Computed values

When Ga6BAs7 in R3m is calculated with HSE06, the effective mass of electrons is 0.12 m_0.
When B2 PdCu in Pm-3m is calculated with GGA-PBEsol, the formation energy per atom is -0.1 eV/atom. Measurements on it find a formation enthalpy of -25.3 kJ/mol.
When GaAuSTe in I2_12_12_1 is calculated with r²SCAN+D3(BJ)-ATM, the average volume per atom is 25 Å³ per atom.
When Ti3Ag5 in Amm2 is calculated with r²SCAN, the theoretical bandgap energy is 0.0 eV.
When Be4S3O in P-43m is calculated with r²SCAN+D4, the static dielectric constant is 8.
When AgK3O2 in Ibam is calculated with GGA-PBEsol, the minimum optical phonon frequency ω_min at the Γ point (imaginary modes negative) is 55.27 cm-1, the direction-averaged optical dielectric constant is 3.687 and the static refractive index n(0) averaged over directions is 1.920.
When Cd3Hg2Zn3S8 in P3m1 is calculated with EV93, the directional harmonic mean hole mass ⟨1/m_h*⟩⁻¹ is 0.461 m_0.
We ran PET-MAD-S 1.6 (machine-learned potential) on PtNa2Se2 in Cmc2_1 (under uniaxial strain of -1.2% in the [010] direction) (remark: without LO-TO splitting) and found that its maximum zone-center phonon frequency (no LO-TO splitting) is 223 cm-1.
We ran GGA-PBEsol on EuMn2As2 in P-3m1 (remark: not the ground state) and found that its near-Fermi-level density of states (DOS, window half-width ≈ 0.2 eV) is 0.943 states/eV per atom, its spin polarization near the Fermi level is 35.66 % and its highest spin magnetic moment among all atomic sites is 6.622 μ_B.
When perovskite FeSrO3 is calculated with GGA-PBEsol, the net magnetization is 0.7 μB per atom. When it is measured, the saturation moment per atom is 0.7 μB (in a saturating field, 4 K, pulsed-field magnetization along [111]).
We ran GGA-PBEsol on Al8RhTi2 in P4/mmm and found that its near-Fermi-level density of states (DOS, window half-width ≈ 0.4 eV) is 0.460 states/eV per atom, its polycrystalline shear modulus in the Voigt-Reuss-Hill approximation is 67.55 GPa, its modulus of elasticity (Hill average) is 169.8 GPa, its stiffness matrix element C11 is 202.4 GPa, its stiffness matrix element C12 is 62.83 GPa and its stiffness matrix element C13 is 77.76 GPa.
We ran vdW-DF-cx+U on AgPt2Pd2Sr in Imm2 and found that its theoretical bandgap energy is 0.0 eV.
We ran r²SCAN+D3(BJ) on TiZrTe4 in P2/m (under uniaxial strain of -1% in the [001] direction) and found that its largest Zr–ligand distance in the first coordination shell is 2.879 Å and its mean lateral strain ε_lat is 0.215 %.
When Ga3InNSb3 in P3m1 is calculated with GAM, the near-Fermi-level density of states (DOS, window half-width ≈ 0.2 eV) is 0.249 states/eV per atom.
We ran vdW-DF3-opt2 on AsSe in C2/m (at the lattice parameters of AuSe) and found that its near-Fermi-level density of states (DOS, window half-width ≈ 0.4 eV) is 0.553 states/eV per atom.
When BaSrFe2O6 in Fm-3m is calculated with HSE12s (remark: without LO-TO splitting), the maximum zone-center phonon frequency (no LO-TO splitting) is 506 cm-1.